Computed values

Q: What does r2SCAN+D4 give for Li2LuCu2Te4 (lithium lutetium copper telluride) (P-3m1)?
A: The average volume per atom is 24 Å³ per atom.

Q: What does r²SCAN give for PdAs (palladium arsenide) (P6_3/mmc)?
A: The average volume per atom is 17 Å³ per atom.

Experimentally, VO2 (C2/m) has a volume of 11.42 Å³/atom (diffraction).
Q: What does r²SCAN give for vanadium dioxide (VO2) (P2_1/c)?
A: The average volume per atom is 10 Å³ per atom.

Task: estimate the HSE result for HfGe2O6 (P4_2/mnm).
Answer: average volume per atom 10 Å³ per atom

Task: estimate the r²SCAN result for SrY2Te3 (P63/mmc).
Answer: average volume per atom 32 Å³ per atom

Q: What does r2SCAN+rVV10 give for TlBi2 intermetallic (Cmmm) (spin-unpolarized)?
A: The average volume per atom is 31 Å³ per atom.

In the lab, NaF (Fm-3m) shows a volume of 12.49 Å³/atom (341 K, diffraction).
Q: What does r2SCANh give for NaF (P63/mmc)?
A: The average volume per atom is 12 Å³ per atom.

Q: What does r²SCAN give for Cd2SiAs4 (I-4)?
A: The average volume per atom is 24 Å³ per atom.

Task: estimate the r2SCANh result for Ge5Si (Pbam).
Answer: average volume per atom 23 Å³ per atom

Q: What does r²SCAN give for PdAu4Be5 (P4/mmm)?
A: The average volume per atom is 12 Å³ per atom.

Task: estimate the r2SCAN+rVV10 result for Ni2Zr3S6 (nickel zirconium sulfide) (R3c).
Answer: average volume per atom 18 Å³ per atom

Q: What does HSEsol give for SrHg3Ti4O12 (strontium mercury titanium oxide) (Im-3)?
A: The average volume per atom is 11 Å³ per atom.

Task: estimate the r²SCAN result for Dy2Fe12As7 (P-6).
Answer: average volume per atom 15 Å³ per atom

Q: What does r²SCAN give for Sc2AlC (P63/mmc)?
A: The average volume per atom is 18 Å³ per atom.

Measurements on VO(SO4) (P4/n) find a volume of 11.48 Å³/atom (diffraction).
Task: estimate the r2SCAN+U result for alpha-vanadyl sulfate.
Answer: average volume per atom 11 Å³ per atom

When NdN (Fm-3m) is measured, the volume is 16.58 Å³/atom (diffraction).
Q: What does LDA give for neodymium nitride (NdN) (P6_3mc)?
A: The average volume per atom is 19 Å³ per atom.